4H-SnS2 [P63mc], O on S's site, site 2b at 1/3 2/3 0.38
functional: DFT-HSE06
(+2/0) defect level above the top of the valence band: 0.15 eV
(+2/0) defect level below the bottom of the conduction band: 2.01 eV

Mg6TiO8 [Fm-3m], V_Mg
functional: r2SCAN with HSE06 band edges
E_ZPL (electron capture, initial charge -1): 3.62 eV
reorganization energy for electron capture by the q = -1 defect: 1.43 eV
average phonon energy for electron capture in charge state -1: 65 meV
lower bound on the Huang–Rhys factor S for electron capture in charge state -1: 21.8
classical barrier for nonradiative electron capture in the -1 charge state: 0.84 eV
emission peak energy for radiative electron capture in charge state -1: 2.19 eV

Rb6InP3S14 [C2/c], Br_S, 8f site, fractional coordinates 0.07, 0.05, 0.35
functional: r2SCAN+rVV10 with HSE06 band edges
zero-phonon energy for hole capture at a centre of charge 0: 1.53 eV
relaxation energy for hole capture in charge state 0: 1.09 eV
avg. phonon energy (h⁺ capture at q = 0): 24 meV
lower bound on the electron–phonon coupling strength (Huang–Rhys S) for hole capture at defect charge 0: 45.6
classical NMP hole-capture barrier (initial charge state 0): 0.04 eV

tantalum diarsenide [C2/m]
functional: DFT-r2SCAN
DOS(E_F) (with SOC): 0.07 per eV per atom

calcium magnesium silicide [Pnma], (101) face, outermost layer CaSi, subsurface Ca
functional: DFT-r2SCAN
direction-averaged surface stress (tensile positive): 0.2 N/m

InSbS4 [Imma], (010) face, outermost layer a half-occupied layer of SbS2, subsurface S
functional: DFT-r2SCAN
surface energy σ: 0.26 J/m2

BaZn2Si2O7 [Cmcm], K_Ba
functional: r2SCAN with HSE06 band edges
remark: further charges may be stable
E_ZPL (electron capture, initial charge 0): 4.07 eV
reorganization energy for electron capture by the q = 0 defect: 1.28 eV
average phonon energy for electron capture in charge state 0: 72 meV
lower bound on the Huang–Rhys factor S for electron capture in charge state 0: 17.8
classical barrier for nonradiative electron capture in the 0 charge state: 1.52 eV
emission peak energy for radiative electron capture in charge state 0: 2.79 eV

ZrTiAs [I4/mmm], (101) face, outermost layer a half-occupied layer of Ti, subsurface Zr
functional: DFT-r2SCAN
workfunction: 3.26 eV

barium dioxide [C2/c], N_O
functional: r2SCAN with HSE06 band edges
FWHM at 300 K of the luminescence from hole capture by a centre of charge -1: 0.79 eV

Nb2B3 [Cmcm], (010) face, outermost layer Nb, subsurface B
functional: DFT-r2SCAN
workfunction: 4.02 eV

Cu3Nb(PO4)4 [Pm], (011) surface, ending in 2 O over P
functional: DFT-r2SCAN
workfunction: 8.07 eV

diantimony triselenide [C2/m]
functional: r2SCAN+rVV10
energy above the hull (EAH): 16 meV per atom
cohesive energy per atom: 3.01 eV atom⁻¹
density: 5.75 g/cm³
formation energy with SOC: -0.264 eV atom⁻¹
lab value: Sb2Se3 (Pnma): cohesive energy = 2.82 eV per atom (heats of formation), formation enthalpy = -128 kJ/mol (at 298.15 K, by direct synthesis calorimetry); Sb2Se3 (orthorhombic, Pnma): density = 5.81 g/cm³